Simulation summary

CdS2Zn in P3m1 was studied in PET-OMat-S (machine-learned potential), where its Voigt–Reuss–Hill shear modulus equals 23.35 GPa, its aggregate Young's modulus Y (VRH) equals 61.87 GPa, its C11 equals 87.78 GPa, its C12 equals 44.17 GPa, its C13 equals 38.95 GPa and its C33 equals 111.6 GPa. Within HSE06@PBE, Cl9K3Sb2 in P321 (-1.5% biaxial strain in the (0001) plane) is found to have a calculated E_gap of 3.09 eV. Within SevenNet-l3i5 (machine-learned potential), ZrN in P63/mmc (+1% uniaxial strain along [0001]) (remark: without LO-TO splitting) is found to have an ω_max(Γ) of 725 cm-1. Within PBEsol, B1 indium(III) nitride (-2.25% biaxial strain in the (001) plane) (remark: doubtful: the gap is so narrow that the bands may be crossed or inverted) is found to have a calculated E_gap of 0.12 eV. In the lab, unstrained InN (P63mc) shows a band gap of 0.7 eV (photoluminescence). AlInO3 in R3c (-4.5% uniaxial strain along [11-20]) was studied in PBE+D3, where its calculated E_gap equals 2.69 eV. WMoO6 in P4/n was studied in HSE06, where its calculated E_gap equals 1.57 eV. Ga2In2SSe3 in R3m (-1.6% biaxial strain in the (0001) plane) was studied in PBE+D3(BJ), where its V/N equals 25.4 Å³ per atom. Within PBEsol, a sheet of MoNb2S8Sn (+1.6% uniaxial strain along a shortest lattice vector) is found to have a work function Φ of 5.99 eV.